Computed values

[HSE] SrNb2Cu2 (I4/mmm): volume = 20.3 Å³/atom
[PET-MAD-S 1.6 (machine-learned potential)] AgHg2InSe4 (I-42m), -2% biaxial strain in the (001) plane: volume = 28.6 Å³/atom
[AM05] TiNbGe2Si2 (F222): volume = 14.8 Å³/atom
[mBEEF] BaTeSeS (Pmm2): volume = 30.9 Å³/atom
[rVV10] Ca2SnGeCl8 (P-1): volume = 27.7 Å³/atom
[mBEEF] Mo2SnC (P-6m2): volume = 14.2 Å³/atom
[r²SCAN] Ge4Si3C (Pm), -3.6% biaxial strain in the (100) plane: volume = 17.6 Å³/atom
[r2SCAN+rVV10] C2F6S (P2_1/m), at 4 GPa: volume = 11.0 Å³/atom
[Stillinger-Weber (force field)] ordered Cd0.25Hg0.75Se0.75Te0.25 (R3m): volume = 29.4 Å³/atom
[DFT-LDA] Mg2Lu3In (P-3m1): volume = 23.3 Å³/atom
[SevenNet-l3i5 (machine-learned potential)] B2 TiRu (Pm-3m), -3% uniaxial strain along [111]: volume = 14.6 Å³/atom [measured: unstrained TiRu (Pm-3m): volume = 14.42 Å³/atom (diffraction)]
[GGA-PBEsol] Y2ZrN3 (P-3m1): volume = 13.3 Å³/atom
[HSE] NiWF6 (R-3): volume = 13.6 Å³/atom
[rVV10] Hf2NbSe6 (R-3): volume = 24.6 Å³/atom
[PET-OMat-S (machine-learned potential)] double perovskite strontium aluminum tantalate: volume = 12.1 Å³/atom
[r2SCAN+rVV10+SOC] ZnSc2In (Cmcm): volume = 20.2 Å³/atom